Relaxed structures from a DFT study of Ba on As's site in As2Se3 (P21/c)

They can include metastable forms and reference structures, such as a clean host or a free molecule. Learned potentials proposed many of the starting structures, and made any amorphous part.

A periodic cell (As23BaSe36, charge -1), relaxed in r2SCAN+rVV10 with forces of up to 0.15 eV/Å left:
60
Lattice="0 9.9959 0 0.1042 0 12.0943 12.9675 0 0.0064" pbc="T T T"
As 0.766 3.358 0.009
As 8.129 6.737 0.144
As 3.759 6.796 0.125
As 12.433 6.779 0.065
Se 8.817 8.803 1.138
Se 4.46 8.864 1.135
Se 12.926 8.847 1.173
Se 2.171 2.021 1.469
Se 6.211 2.023 1.492
Se 10.5 1.975 1.474
Se 10.953 5.893 1.785
Se 2.225 6.003 1.808
Se 6.595 5.948 1.861
As 10.327 7.977 2.843
As 6.002 8.091 2.821
As 1.611 8.189 2.804
As 0.494 2.747 3.207
As 4.774 3.061 3.176
As 9.221 3.096 3.244
Se 0.268 0.589 4.128
Se 8.468 0.914 4.227
Se 4.255 0.953 4.232
Se 8.823 6.912 4.485
Se 0.332 7.045 4.544
Se 4.583 7.081 4.535
Se 10.879 3.825 4.686
Se 1.982 3.8 4.834
Se 6.357 3.872 4.835
As 2.695 1.816 5.925
As 6.945 1.825 5.898
As 10.254 7.959 6.109
As 1.714 8.276 6.142
As 6.014 8.231 6.171
Ba 10.984 1.181 6.316
Se 11.084 5.972 7.167
Se 6.592 6.148 7.218
Se 2.377 6.215 7.186
Se 8.417 3.002 7.51
Se 4.121 3.104 7.487
Se 12.982 3.269 7.766
Se 8.814 8.91 7.847
Se 0.189 9.061 7.885
Se 4.524 9.119 7.888
As 8.175 6.831 8.913
As 12.553 6.908 8.856
As 3.905 7.002 8.888
As 7 1.995 9.249
As 2.673 2.156 9.212
As 11.623 2.237 9.367
Se 6.477 4.114 10.259
Se 2.361 4.243 10.377
Se 10.767 4.197 10.452
Se 11.127 7.978 10.53
Se 6.836 7.934 10.609
Se 2.492 8.033 10.59
Se 4.31 1.234 10.823
Se 8.597 1.186 10.871
Se 0.147 1.348 11.026
As 4.91 3.233 11.973
As 9.19 3.203 12.02

A periodic cell (As23BaSe36, charge +1), relaxed in r2SCAN+rVV10:
60
Lattice="0 9.9959 0 0.1042 0 12.0943 12.9675 0 0.0064" pbc="T T T"
As 0.808 3.322 0.036
As 12.458 6.788 0.048
As 3.786 6.804 0.106
As 8.136 6.798 0.136
Se 2.481 1.72 0.955
Se 4.522 8.818 1.178
Se 8.815 8.816 1.212
Se 12.932 8.811 1.209
Se 10.472 2.065 1.477
Se 6.352 2.139 1.566
Se 10.933 5.854 1.71
Se 2.254 5.936 1.774
Se 6.642 5.908 1.844
As 10.367 7.908 2.835
As 1.638 8.07 2.792
As 6.019 8.007 2.868
As 4.817 3.057 3.233
As 9.297 3.137 3.281
As 0.141 2.706 3.371
Se 0.169 0.49 4.11
Se 4.284 0.912 4.21
Se 8.515 0.986 4.213
Se 8.887 6.773 4.481
Se 0.334 6.969 4.537
Se 11.236 3.75 4.615
Se 4.581 6.984 4.553
Se 1.881 3.713 4.774
Se 6.299 3.86 4.967
As 2.611 1.688 5.811
As 6.933 1.77 5.91
As 10.251 7.892 6.096
As 1.74 8.2 6.113
As 5.984 8.193 6.172
Ba 10.999 1.07 6.371
Se 2.382 6.172 7.202
Se 11.026 5.993 7.258
Se 6.582 6.154 7.284
Se 8.408 2.942 7.529
Se 3.892 3.017 7.483
Se 0.078 3.211 7.793
Se 8.791 8.943 7.797
Se 0.213 9.025 7.853
Se 4.475 9.116 7.867
As 8.177 6.907 8.938
As 12.582 6.924 8.888
As 3.892 7.027 8.906
As 2.132 2.333 9.016
As 7.079 1.931 9.308
As 11.494 2.242 9.433
Se 6.49 4.077 10.227
Se 2.182 4.334 10.359
Se 10.758 4.281 10.421
Se 11.166 8.02 10.538
Se 6.832 8.018 10.626
Se 2.501 8.083 10.624
Se 8.681 1.209 10.946
Se 12.935 1.337 11.086
Se 4 1.425 11.183
As 9.171 3.312 11.997
As 5.076 3.407 12.075

A periodic cell (As23BaSe36, atomic moments summing to 0.7 μB), relaxed in r2SCAN+rVV10 with forces of up to 0.10 eV/Å left:
60
Lattice="0 9.9959 0 0.1042 0 12.0943 12.9675 0 0.0064" pbc="T T T"
As 12.437 6.81 0.035
As 3.768 6.836 0.1
As 8.118 6.787 0.121
Se 8.786 8.826 1.174
Se 12.94 8.85 1.172
Se 4.453 8.884 1.152
Se 2.084 2.07 1.43
Se 10.552 2.054 1.437
Se 6.217 2.066 1.519
Se 10.931 5.882 1.71
Se 6.579 5.947 1.816
Se 2.236 5.982 1.771
As 10.336 7.941 2.812
As 1.634 8.133 2.781
As 5.986 8.065 2.822
As 4.782 3.069 3.216
As 9.329 3.11 3.242
As 0.442 2.664 3.344
Se 0.229 0.5 4.156
Se 4.242 0.952 4.243
Se 8.534 0.959 4.2
Se 8.874 6.823 4.467
Se 0.338 7.004 4.522
Se 4.571 7.027 4.523
Se 11.178 3.794 4.556
Se 1.953 3.77 4.89
Se 6.371 3.853 4.872
As 6.977 1.793 5.896
As 2.696 1.771 5.962
As 10.258 7.918 6.097
As 1.739 8.223 6.114
As 5.996 8.209 6.139
Ba 10.998 1.142 6.374
Se 11.067 5.961 7.188
Se 2.369 6.187 7.211
Se 6.562 6.153 7.236
Se 8.417 2.984 7.515
Se 4.113 3.051 7.525
Se 12.978 3.253 7.798
Se 8.799 8.923 7.798
Se 0.2 9.023 7.85
Se 4.509 9.125 7.85
As 8.16 6.868 8.902
As 12.578 6.891 8.854
As 3.895 7.036 8.893
As 6.998 1.99 9.291
As 2.639 2.167 9.264
As 11.572 2.245 9.377
Se 6.49 4.131 10.269
Se 10.72 4.232 10.404
Se 2.325 4.274 10.383
Se 11.151 8.007 10.5
Se 6.829 7.996 10.59
Se 2.484 8.085 10.59
Se 8.602 1.195 10.903
Se 4.287 1.28 10.907
Se 13.034 1.376 11.066
As 4.93 3.306 12.003
As 9.177 3.252 11.996
As 0.792 3.417 12.083

A periodic cell (As23BaSe36, charge -1), relaxed in r2SCAN+rVV10 with forces of up to 0.11 eV/Å left:
60
Lattice="0 9.9959 0 0.1042 0 12.0943 12.9675 0 0.0064" pbc="T T T"
As 3.751 6.774 0.149
As 12.361 6.738 0.156
As 8.067 6.764 0.159
Se 0.021 8.819 1.187
Se 4.376 8.845 1.178
Se 8.721 8.832 1.179
Se 10.591 1.962 1.483
Se 2.177 2.071 1.511
Se 6.255 2.075 1.468
Se 2.191 5.937 1.827
Se 10.844 5.915 1.873
Se 6.533 5.952 1.871
As 1.587 8.051 2.845
As 10.288 8.05 2.851
As 5.94 8.081 2.852
As 0.749 3.079 3.133
As 9.192 2.939 3.214
As 4.851 3.065 3.223
Se 0.166 0.952 4.114
Se 8.588 0.86 4.29
Se 4.371 0.97 4.286
Se 0.232 6.994 4.585
Se 4.547 7.044 4.572
Se 8.879 6.982 4.554
Se 10.794 3.779 4.8
Se 2.314 3.93 4.779
Se 6.516 3.871 4.832
As 7.052 1.83 5.93
As 11.664 1.815 5.866
As 2.76 1.921 5.972
As 1.653 8.196 6.168
As 10.295 8.15 6.154
As 5.944 8.257 6.179
Se 10.903 6.099 7.245
Se 2.306 6.16 7.246
Se 6.6 6.195 7.227
Se 13 2.99 7.383
Se 4.193 3.111 7.539
Se 8.489 3.062 7.565
Se 8.699 9.028 7.815
Se 0.162 8.957 7.934
Se 4.436 9.094 7.898
As 12.467 6.833 8.926
As 8.153 6.934 8.924
As 3.868 6.964 8.911
Ba 10.939 1.199 9.074
As 2.708 2.011 9.247
As 6.969 2.132 9.267
Se 2.173 4.127 10.247
Se 6.457 4.237 10.291
Se 11 4.099 10.47
Se 11.063 7.938 10.606
Se 2.47 7.982 10.626
Se 6.783 8.003 10.637
Se 0.507 1.006 10.864
Se 4.378 1.257 10.883
Se 8.431 1.299 11.021
As 0.649 3.059 11.898
As 4.921 3.291 11.996
As 9.39 3.363 12.008

A periodic cell (As23BaSe36, charge +1), relaxed in r2SCAN+rVV10 with forces of up to 0.12 eV/Å left:
60
Lattice="0 9.9959 0 0.1042 0 12.0943 12.9675 0 0.0064" pbc="T T T"
As 9.031 3.145 0.055
As 0.934 3.812 0.119
As 8.145 6.695 0.138
As 12.525 6.843 0.107
As 3.874 6.877 0.074
Se 4.581 8.902 1.134
Se 0.084 8.966 1.065
Se 8.815 8.757 1.153
Se 2.084 2.126 1.432
Se 6.23 2.034 1.545
Se 10.387 1.964 1.643
Se 6.6 5.881 1.838
Se 11.053 5.917 1.805
Se 2.351 6.114 1.816
As 6.05 8.017 2.833
As 10.388 8 2.818
As 1.687 8.253 2.75
As 0.596 3.064 3.154
As 4.779 3.042 3.269
As 8.977 2.967 3.351
Se 0.071 0.91 4.054
Se 8.439 0.822 4.31
Se 4.197 0.935 4.266
Se 8.997 6.867 4.484
Se 4.562 6.995 4.486
Se 0.369 7.117 4.472
Se 10.695 3.755 4.85
Se 2.147 3.901 4.797
Se 6.347 3.771 4.961
As 11.567 1.772 5.835
As 2.572 1.836 5.937
As 6.93 1.69 5.991
As 10.378 8.026 6.108
As 1.798 8.246 6.106
As 5.995 8.156 6.106
Se 11.112 6.015 7.191
Se 6.539 6.086 7.204
Se 2.396 6.19 7.177
Se 12.889 2.847 7.438
Se 8.424 2.892 7.591
Se 4.051 2.977 7.558
Se 8.677 8.839 7.7
Se 4.538 9.109 7.825
Se 0.297 8.986 7.902
As 12.66 6.832 8.846
Ba 10.82 0.9 8.925
As 8.155 6.783 8.853
As 3.944 7.023 8.866
As 6.899 2.004 9.295
As 2.683 2.091 9.354
Se 6.493 4.146 10.293
Se 2.364 4.311 10.262
Se 11.148 7.841 10.517
Se 10.962 3.782 10.565
Se 6.873 7.907 10.585
Se 2.553 8.084 10.576
Se 8.362 1.12 11.048
Se 4.313 1.28 10.961
Se 12.549 2.178 11.245
As 4.983 3.314 12.047

A periodic cell (As23BaSe36, atomic moments summing to 0.6 μB), relaxed in r2SCAN+rVV10 with forces of up to 0.15 eV/Å left:
60
Lattice="0 9.9959 0 0.1042 0 12.0943 12.9675 0 0.0064" pbc="T T T"
As 8.09 6.748 0.145
As 3.78 6.818 0.117
As 12.449 6.795 0.137
Se 0.072 8.89 1.136
Se 8.752 8.813 1.165
Se 4.451 8.861 1.166
Se 10.524 2.032 1.543
Se 2.14 2.099 1.486
Se 6.245 2.079 1.496
Se 10.947 5.931 1.841
Se 2.242 5.998 1.826
Se 6.563 5.92 1.855
As 5.975 8.044 2.849
As 10.321 8.039 2.829
As 1.651 8.123 2.815
As 0.674 3.092 3.148
As 4.8 3.05 3.243
As 9.095 2.992 3.254
Se 0.102 0.946 4.065
Se 4.274 0.937 4.26
Se 8.523 0.871 4.264
Se 8.928 6.928 4.514
Se 4.536 7.002 4.532
Se 0.279 7.06 4.539
Se 10.739 3.792 4.827
Se 2.227 3.9 4.812
Se 6.4 3.812 4.909
As 11.605 1.807 5.822
As 6.993 1.746 5.936
As 2.638 1.841 5.943
As 10.308 8.09 6.136
As 1.705 8.225 6.145
As 5.954 8.192 6.141
Se 6.536 6.126 7.225
Se 10.985 6.067 7.228
Se 2.326 6.181 7.224
Se 12.943 2.906 7.397
Se 4.095 2.984 7.56
Se 8.442 2.978 7.562
Se 8.634 8.921 7.748
Se 0.215 8.983 7.931
Se 4.468 9.092 7.858
Ba 10.805 1.027 8.902
As 12.546 6.843 8.892
As 8.123 6.855 8.895
As 3.879 6.998 8.904
As 2.685 2.012 9.295
As 6.943 2.051 9.283
Se 2.192 4.175 10.231
Se 6.439 4.178 10.268
Se 11.011 3.904 10.424
Se 11.101 7.905 10.57
Se 2.482 8.044 10.613
Se 6.805 7.969 10.611
Se 4.319 1.257 10.937
Se 8.419 1.238 11.033
Se 12.867 1.482 11.16
As 4.938 3.305 12.013
As 9.341 3.307 11.997
As 0.785 3.418 12.076

A periodic cell (As47BaSe72, charge -1), relaxed in r2SCAN+rVV10:
120
Lattice="0.1042 9.9959 12.0943 -0.1042 9.9959 -12.0943 -12.9675 9.9959 -0.0064" pbc="T T T"
Se -2.441 11.99 -10.633
Se -6.438 15.904 -10.24
As -11.37 18.011 -9.293
As -3.829 12.998 -8.893
Se -12.968 20.904 -8.008
Se -4.43 10.891 -7.868
Se -12.736 16.984 -7.537
Se -8.413 17.01 -7.526
Se -2.225 13.803 -7.291
Se -6.571 13.8 -7.228
As -5.938 11.754 -6.172
As -1.404 11.83 -6.198
As -10.293 21.85 -6.156
As -2.701 8.191 -5.957
As -11.299 18.2 -5.973
As -7.014 18.252 -5.928
Se -2.055 6.151 -4.878
Se -2.113 16.142 -4.855
Se -10.661 16.17 -4.875
Se -6.371 16.201 -4.868
Se -0.055 12.988 -4.698
Se -8.854 13.001 -4.579
Se -4.541 12.998 -4.542
Se -4.303 9.021 -4.281
Se -12.766 19.009 -4.189
Se -8.537 19.103 -4.219
Se -4.216 19.092 -4.213
As -4.859 6.918 -3.202
As -0.46 6.893 -3.218
As -0.553 16.93 -3.181
As -9.095 16.986 -3.205
As -4.794 16.983 -3.192
Ba -2.077 11.199 -2.978
As -10.257 11.983 -2.87
As -5.989 21.989 -2.857
As -6.067 12.071 -2.838
As -10.336 21.98 -2.85
Se -10.873 14.096 -1.892
Se -2.242 4.076 -1.842
Se -6.637 14.184 -1.84
Se -10.832 24.092 -1.822
Se -2.158 14.113 -1.688
Se -6.229 7.95 -1.474
Se -1.892 7.903 -1.503
Se -10.51 17.977 -1.481
Se -6.206 17.996 -1.467
Se -1.92 18.015 -1.471
Se -0.049 1.187 -1.2
Se -8.684 11.202 -1.201
Se -12.534 21.002 -1.224
Se -8.682 21.181 -1.213
Se -4.411 21.175 -1.196
Se -4.629 11.265 -1.07
As -12.36 13.233 -0.161
As -12.38 23.047 -0.167
As -3.757 3.217 -0.122
As -8.089 13.252 -0.1
As -3.675 13.362 -0.104
As -8.098 23.224 -0.145
As -4.821 6.724 0.131
As -0.56 16.693 0.09
As -9.124 16.753 0.133
As -4.798 16.763 0.129
As -9.15 26.723 0.113
As -0.455 6.765 0.157
Se -8.508 8.793 1.162
Se -4.156 8.79 1.151
Se -12.803 18.823 1.19
Se -8.502 18.809 1.187
Se -4.182 18.819 1.197
Se -12.863 28.751 1.15
Se -10.918 12.002 1.38
Se -6.674 12.002 1.455
Se -2.338 11.961 1.468
Se -6.681 22.009 1.473
Se -10.861 22.031 1.58
Se -1.988 5.901 1.843
Se -10.663 15.903 1.831
Se -6.315 15.907 1.848
Se -2.053 15.891 1.841
Se -10.665 25.884 1.826
As -6.928 8.037 2.832
As -2.595 8.016 2.841
As -2.592 18.017 2.835
As -11.277 18.003 2.875
As -6.941 18.009 2.853
As -12.283 13.027 3.13
As -3.749 12.938 3.183
As -8.06 13.014 3.202
As -12.321 23.02 3.2
As -8.069 23.013 3.206
Se -4.353 10.849 4.226
Se -8.643 10.92 4.217
Se 0.03 10.913 4.227
Se -8.624 20.898 4.232
Se -4.007 7.001 4.557
Se -12.675 16.978 4.586
Se -8.35 16.975 4.564
Se -3.993 16.975 4.558
Se -10.677 13.859 4.731
Se -6.432 13.816 4.82
Se -2.194 13.768 4.854
Se -10.799 23.81 4.915
As -1.523 11.733 5.913
As -5.876 11.77 5.917
As -10.154 21.748 5.931
As -2.601 8.21 6.173
As -11.28 18.205 6.188
As -6.964 18.203 6.163
Se -10.651 16.145 7.234
Se -6.314 16.145 7.216
Se -4.457 12.989 7.514
Se -0.139 12.975 7.523
Se -8.758 13.056 7.496
Se -12.797 19.043 7.904
Se -8.457 19.047 7.896
As -9.072 16.925 8.89
As -1.539 11.964 9.245
Se -6.439 14.106 10.253
Se -10.452 17.959 10.617

A periodic cell (As47BaSe72, charge +1), relaxed in r2SCAN+rVV10:
120
Lattice="0.1042 9.9959 12.0943 -0.1042 9.9959 -12.0943 -12.9675 9.9959 -0.0064" pbc="T T T"
Se -2.518 12.007 -10.598
Se -6.454 15.917 -10.217
As -11.342 18.106 -9.257
As -3.938 13.01 -8.879
Se -0.117 10.954 -7.991
Se -4.513 10.887 -7.865
Se -12.707 17.032 -7.535
Se -8.424 17.03 -7.508
Se -2.363 13.84 -7.254
Se -6.648 13.787 -7.16
As -6.02 11.709 -6.157
As -1.547 11.849 -6.217
As -10.542 21.837 -6.14
As -2.752 8.139 -5.971
As -11.27 18.206 -5.949
As -7.035 18.257 -5.897
Se -2.043 6.132 -4.881
Se -2.013 16.135 -4.853
Se -10.665 16.169 -4.863
Se -6.405 16.198 -4.851
Se -0.216 12.925 -4.625
Se -8.951 13.001 -4.552
Se -4.635 12.931 -4.496
Se -9.09 22.979 -4.5
Se -4.445 8.924 -4.354
Se -12.762 19.007 -4.17
Se -8.56 19.11 -4.189
Se -4.211 19.051 -4.164
As -4.927 6.842 -3.214
As -0.464 6.887 -3.217
Ba -2.238 10.931 -3.151
As -4.827 16.945 -3.176
As -9.11 16.995 -3.182
As -0.464 16.964 -3.188
As -10.369 11.994 -2.835
As -6.191 12.015 -2.806
As -6.078 21.974 -2.777
As -10.446 22.069 -2.707
Se -10.962 14.121 -1.875
Se -2.333 4.075 -1.833
Se -6.678 14.145 -1.812
Se -10.773 24.266 -1.746
Se -6.225 7.938 -1.469
Se -1.933 7.904 -1.522
Se -2.102 13.773 -1.476
Se -10.547 18.017 -1.487
Se -6.219 17.97 -1.453
Se -1.91 17.96 -1.476
Se -0.148 1.21 -1.162
Se -8.792 11.235 -1.154
Se -8.817 21.243 -1.106
Se -4.496 21.173 -1.13
Se -4.735 11.168 -1.034
Se -0.558 12.129 -0.775
As -12.468 13.274 -0.151
As -3.825 3.23 -0.092
As -8.188 13.287 -0.068
As -8.111 23.273 -0.048
As -0.469 6.811 0.148
As -3.968 13.196 0.07
As -4.836 16.733 0.15
As -9.178 16.784 0.126
As -0.497 16.793 0.134
As -9.076 26.835 0.121
As -4.824 6.725 0.158
As -12.063 23.748 0.234
Se -12.867 18.919 1.106
Se -4.174 8.792 1.183
Se -8.426 8.885 1.189
Se -8.475 18.824 1.167
Se -4.171 18.783 1.191
Se -12.838 28.841 1.197
Se -11.032 12.073 1.42
Se -6.81 12.051 1.546
Se -6.729 22.008 1.533
Se -10.947 22.039 1.558
Se -2.645 12.006 1.675
Se -1.99 15.891 1.842
Se -10.746 16.01 1.83
Se -1.965 5.947 1.858
Se -6.363 15.888 1.86
Se -10.534 25.987 1.89
As -2.596 17.994 2.842
As -11.291 18.147 2.813
As -2.599 8.048 2.871
As -6.896 8.054 2.874
As -6.96 18.001 2.86
As -12.432 13.092 3.147
As -8.269 13.039 3.271
As -12.466 22.982 3.265
As -8.119 23.033 3.256
As -4.037 13.032 3.386
Se -0.094 10.871 4.238
Se -8.735 20.916 4.241
Se -8.839 10.93 4.274
Se -4.571 10.891 4.325
Se -4.01 16.917 4.531
Se -8.434 16.989 4.532
Se -12.664 17.092 4.541
Se -3.993 7.007 4.585
Se -10.865 13.896 4.808
Se -2.305 13.768 4.923
Se -10.937 23.805 4.934
Se -6.715 13.803 4.967
As -1.634 11.722 5.951
As -6.079 11.75 6.034
As -10.245 21.751 5.962
As -7.013 18.176 6.138
As -2.592 8.197 6.214
As -11.269 18.281 6.177
Se -6.425 16.113 7.225
Se -10.636 16.215 7.221
Se -0.236 12.951 7.545
Se -4.593 12.963 7.57
Se -12.788 19.097 7.906
Se -8.46 19.105 7.876
As -9.066 17.004 8.895
As -1.643 11.949 9.276
Se -6.508 14.107 10.31
Se -10.428 18.04 10.643

A periodic cell (As47BaSe72, atomic moments summing to 0.6 μB), relaxed in r2SCAN+rVV10:
120
Lattice="0.1042 9.9959 12.0943 -0.1042 9.9959 -12.0943 -12.9675 9.9959 -0.0064" pbc="T T T"
Se -2.452 11.98 -10.653
Se -6.435 15.896 -10.252
As -11.358 18.035 -9.293
As -3.851 12.985 -8.923
Se -13.002 20.913 -8.065
Se -4.439 10.872 -7.899
Se -12.727 16.989 -7.553
Se -8.421 16.994 -7.543
Se -2.254 13.817 -7.322
Se -6.566 13.784 -7.229
As -1.443 11.827 -6.273
As -5.95 11.719 -6.2
As -10.42 21.809 -6.198
As -2.739 8.139 -5.992
As -11.286 18.19 -5.984
As -7.027 18.233 -5.939
Se -2.058 6.124 -4.896
Se -2.072 16.102 -4.869
Se -10.672 16.158 -4.885
Se -6.403 16.18 -4.876
Se -0.097 12.917 -4.71
Se -8.847 12.978 -4.588
Se -4.569 12.969 -4.557
Se -8.986 22.959 -4.566
Se -4.404 8.934 -4.356
Se -12.759 18.994 -4.197
Se -4.207 19.043 -4.211
Se -8.548 19.091 -4.229
As -4.91 6.851 -3.228
As -0.47 6.881 -3.238
Ba -2.193 11.032 -3.191
As -4.82 16.941 -3.204
As -0.512 16.906 -3.203
As -9.111 16.981 -3.213
As -10.263 11.965 -2.881
As -5.998 21.95 -2.852
As -6.088 12.033 -2.843
As -10.383 21.996 -2.807
Se -2.261 4.058 -1.87
Se -10.882 14.084 -1.92
Se -6.633 14.152 -1.852
Se -10.832 24.139 -1.804
Se -2.022 13.864 -1.663
Se -6.233 7.928 -1.494
Se -1.906 7.916 -1.537
Se -1.909 17.948 -1.489
Se -10.537 17.991 -1.504
Se -6.213 17.968 -1.479
Se -0.066 1.175 -1.218
Se -8.693 11.193 -1.205
Se -8.752 21.192 -1.178
Se -4.417 21.154 -1.195
Se -4.628 11.215 -1.082
Se -0.143 11.446 -0.924
As -12.382 13.232 -0.198
As -3.765 3.209 -0.141
As -8.102 13.246 -0.108
As -3.693 13.281 -0.107
As -8.088 23.233 -0.126
As -12.244 23.37 0.044
As -4.819 6.717 0.119
As -0.454 6.783 0.12
As -4.816 16.728 0.117
As -0.51 16.714 0.097
As -9.149 16.755 0.099
As -9.127 26.749 0.101
Se -4.166 8.783 1.144
Se -12.823 18.86 1.131
Se -8.481 8.813 1.153
Se -8.488 18.796 1.161
Se -4.184 18.782 1.177
Se -12.857 28.773 1.153
Se -10.942 12.013 1.356
Se -6.698 12.01 1.471
Se -2.404 12.005 1.534
Se -6.677 21.993 1.465
Se -10.833 22.02 1.571
Se -1.964 5.916 1.817
Se -10.697 15.93 1.799
Se -6.335 15.869 1.83
Se -2.012 15.867 1.823
Se -10.618 25.912 1.839
As -6.921 8.027 2.828
As -2.599 8.018 2.83
As -11.266 18.046 2.822
As -6.95 17.972 2.836
As -2.599 17.979 2.812
As -12.322 13.047 3.086
As -8.138 12.994 3.202
As -3.842 12.979 3.23
As -12.329 22.987 3.225
As -8.055 23.01 3.201
Se -8.723 10.892 4.209
Se -4.423 10.865 4.221
Se 0.012 10.878 4.211
Se -8.63 20.889 4.207
Se -3.995 6.982 4.544
Se -8.393 16.944 4.524
Se -4.005 16.914 4.516
Se -12.661 17.01 4.535
Se -10.741 13.855 4.728
Se -6.561 13.783 4.869
Se -2.211 13.755 4.858
Se -10.805 23.785 4.918
As -5.939 11.732 5.928
As -1.545 11.713 5.899
As -10.144 21.723 5.927
As -6.985 18.151 6.127
As -2.588 8.171 6.174
As -11.268 18.21 6.164
Se -10.64 16.143 7.205
Se -6.38 16.087 7.2
Se -4.499 12.95 7.509
Se -0.155 12.947 7.503
Se -12.786 19.028 7.888
Se -8.449 19.042 7.866
As -9.073 16.936 8.875
As -1.558 11.941 9.226
Se -6.464 14.071 10.241
Se -10.446 17.976 10.607

A periodic cell (As23BaSe36, charge +1), relaxed in r2SCAN+rVV10 with forces of up to 0.11 eV/Å left:
60
Lattice="0 9.9959 0 0.1042 0 12.0943 12.9675 0 0.0064" pbc="T T T"
As 3.772 6.814 0.074
As 8.065 6.785 0.116
As 12.43 6.76 0.163
Se 4.43 8.864 1.121
Se 0.021 8.802 1.208
Se 8.772 8.816 1.162
Se 6.267 2.154 1.487
Se 2.139 1.602 1.642
Se 10.556 1.99 1.553
Se 10.909 5.88 1.848
Se 2.271 5.954 1.79
Se 6.541 5.953 1.825
As 10.306 8 2.844
As 1.674 8.056 2.814
As 5.966 8.08 2.812
As 0.55 2.827 3.082
As 9.156 3.002 3.293
As 4.887 3.135 3.264
Se 12.928 0.781 4.208
Se 4.218 1.006 4.17
Se 8.57 0.871 4.262
Se 8.9 6.94 4.54
Se 0.297 7 4.524
Se 4.561 7.031 4.52
Se 2.045 3.845 4.674
Se 10.83 3.746 4.862
Se 6.488 3.839 4.935
As 2.583 1.86 5.896
As 11.536 1.742 5.969
As 7.101 1.765 5.97
As 10.345 8.109 6.121
As 1.739 8.192 6.087
As 5.943 8.271 6.123
Se 10.984 6.079 7.227
Se 2.347 6.153 7.163
Se 6.581 6.228 7.216
Se 12.977 2.858 7.461
Se 4.064 2.995 7.492
Se 8.561 2.979 7.584
Se 8.766 9.041 7.778
Se 4.421 9.12 7.833
Se 0.246 8.961 7.879
As 12.579 6.837 8.862
As 3.872 7.008 8.86
As 8.155 6.973 8.885
Ba 11.112 0.963 9.27
As 2.691 2.063 9.286
As 7.003 2.13 9.281
Se 2.115 4.295 10.078
Se 6.473 4.263 10.258
Se 11.282 3.959 10.466
Se 11.125 7.868 10.578
Se 2.455 8.036 10.578
Se 6.811 8.058 10.6
Se 4.387 1.338 10.882
Se 8.488 1.361 11.054
Se 0.771 1.468 11.841
As 0.438 3.832 11.76
As 4.965 3.368 11.99
As 9.478 3.363 12.063

A periodic cell (As47BaSe72, charge +1), relaxed in r2SCAN+rVV10:
120
Lattice="0.1042 9.9959 12.0943 -0.1042 9.9959 -12.0943 -12.9675 9.9959 -0.0064" pbc="T T T"
Se -12.91 18.897 -10.892
Se -2.453 11.987 -10.622
Se -6.454 15.915 -10.256
As -11.32 18.057 -9.273
As -3.824 12.997 -8.872
Se -13.007 20.887 -7.985
Se -4.442 10.874 -7.887
Se -12.711 16.992 -7.561
Se -8.42 16.992 -7.535
Se -6.548 13.789 -7.186
Se -2.24 13.752 -7.219
As -5.899 11.72 -6.158
As -1.464 11.742 -6.164
As -10.425 21.788 -6.179
As -2.656 8.17 -5.968
As -11.244 18.14 -5.985
As -7.042 18.234 -5.919
Se -2.055 6.119 -4.89
Se -10.656 16.092 -4.907
Se -6.399 16.185 -4.857
Se -2.049 16.133 -4.844
Se -0.114 12.896 -4.631
Se -8.914 12.971 -4.625
Se -4.457 12.908 -4.521
Se -9.008 22.96 -4.534
Se -4.24 9.047 -4.286
Se -12.727 18.922 -4.184
Se -8.576 19.061 -4.201
Se -4.213 19.068 -4.202
As -0.433 6.799 -3.237
As -4.833 6.953 -3.203
As -9.11 16.931 -3.211
As -4.826 16.971 -3.187
As -0.496 16.994 -3.199
As -10.286 11.955 -2.871
Ba -1.879 10.943 -2.84
As -6.024 12.053 -2.831
As -10.425 22.042 -2.78
As -6.023 22.004 -2.824
Se -10.995 24.275 -1.984
Se -10.892 14.075 -1.903
Se -6.609 14.166 -1.85
Se -2.265 4.065 -1.835
Se -1.805 13.94 -1.617
Se -1.86 7.811 -1.496
Se -6.191 8.013 -1.481
Se -10.55 17.922 -1.489
Se -6.225 17.993 -1.467
Se -1.903 18.062 -1.499
Se -0.065 1.172 -1.197
Se -8.679 11.211 -1.211
Se -4.453 21.189 -1.168
Se -8.767 21.26 -1.173
Se -4.528 11.311 -1.057
As -12.667 23.857 -0.289
As -12.376 13.219 -0.161
Se -12.427 21.474 -0.19
As -3.769 3.229 -0.1
As -8.104 13.266 -0.117
As -8.093 23.276 -0.098
As -3.625 13.344 -0.036
As -4.826 6.732 0.122
As -9.131 16.716 0.11
As -4.81 16.772 0.126
As -0.49 16.884 0.106
As -9.131 26.796 0.093
As -0.479 6.599 0.165
Se -8.489 18.777 1.146
Se -8.486 8.846 1.174
Se -4.135 8.768 1.174
Se -12.871 18.671 1.174
Se -4.177 18.827 1.183
Se -10.942 12.013 1.41
Se -6.697 12.052 1.485
Se -6.681 22.031 1.474
Se -2.45 12.006 1.581
Se -10.934 21.555 1.672
Se -10.635 15.858 1.834
Se -1.964 15.948 1.824
Se -10.639 25.944 1.805
Se -2.037 5.818 1.86
Se -6.305 15.898 1.852
As -6.924 8.041 2.838
As -11.251 17.966 2.838
As -6.926 18.01 2.832
As -2.594 18.044 2.832
As -2.596 7.946 2.865
As -12.351 13.025 3.143
As -8.146 13.018 3.227
As -12.484 22.775 3.167
As -8.021 23.061 3.228
As -3.892 13.016 3.284
Se -8.707 10.909 4.238
Se -4.451 10.887 4.249
Se -8.691 20.929 4.154
Se -0.165 10.761 4.3
Se -3.979 16.983 4.548
Se -4.023 6.954 4.58
Se -12.639 16.958 4.564
Se -8.341 16.996 4.552
Se -10.766 13.842 4.778
Se -10.95 23.722 4.774
Se -6.57 13.817 4.903
Se -2.211 13.773 4.863
As -10.211 21.73 5.895
As -1.661 11.727 5.974
As -5.952 11.767 5.97
As -11.265 18.244 6.142
As -6.952 18.237 6.14
As -2.611 8.176 6.181
Se -10.618 16.204 7.207
Se -6.295 16.194 7.218
Se -0.191 12.94 7.52
Se -4.521 13.01 7.542
Se -12.781 19.094 7.853
Se -8.442 19.113 7.858
As -9.05 17.007 8.87
As -1.571 11.944 9.269
Se -6.489 14.131 10.268
Se -10.428 18.045 10.598
